First-principles data

At the DFT (r2SCAN) level, Hf2S in P6_3/mmc, hexagonal (+0.75% (0001) biaxial strain) shows a lattice parameter a of 3.407 Å, a lattice parameter c of 11.68 Å, a theoretical density of 11.00 g/cc, a nearest-neighbor distance averaged over all atoms of 2.631 Å, a shortest S–neighbor distance in the first coordination shell of 2.631 Å and a longest S–neighbour distance in the first coordination sphere of 2.631 Å. In experiments on unstrained Hf2S (P63/mmc), a = 3.377, c = 11.851 Å (powder, X-ray diffraction) and the density is 11 g/cm³ (x-ray). According to DFT (r2SCAN), Ba3SSe2 in P-3m1 has a mean atomic volume of 35.4 Å³/atom. At the DFT (r2SCAN) level, Cu2ZnZrS2Te2 in Fmm2, orthorhombic (P = 4 GPa) (remark: without LO-TO splitting) shows an ω_max(Γ) of 417 cm^-1. At the DFT-PBEsol level, Mg4SSe2Te in P-4m2, tetragonal (uniaxial strain ε = +1.6% along [110]) shows an elastic strain energy of 0.575 meV per atom and a stress along the uniaxial loading direction (positive for tension) of 0.444 GPa. At the r²SCAN+rVV10 level, Ge4SnTe5 in R-3m (remark: doubtful: the gap is so narrow that the bands may be crossed or inverted) shows a theoretical lowest direct bandgap of 0.062 eV. According to MACE-MPA-0 (machine-learned potential), SrPdO3 in C2/m, monoclinic has a G_VRH of 31.28 GPa, a Hill-averaged Young's modulus of 83.71 GPa, a Voigt-Reuss-Hill Poisson ratio ν_VRH of 0.338, a polycrystalline longitudinal sound velocity of 4.734 km s⁻¹, a polycrystalline transverse sound velocity of 2.341 km s⁻¹ and a θD from elastic constants of 323.9 K. At the DFT-PBEsol level, Al6P3AsSb2 in P3m1, trigonal shows a c44 of 28.25 GPa, a Voigt-Reuss-Hill Poisson ratio ν_VRH of 0.289, an estimated Vickers hardness (empirical correlation) of 5.121 GPa, a polycrystalline longitudinal sound velocity of 5.832 km s⁻¹, a polycrystalline transverse sound velocity of 3.177 km s⁻¹ and a θD from elastic constants of 367.8 K. At the PBEsol+D3(BJ) level, zinc-blende GaP in F-43m shows a mean atomic volume of 20.1 Å³/atom. When it is measured, the volume is 20.24 Å³/atom (diffraction).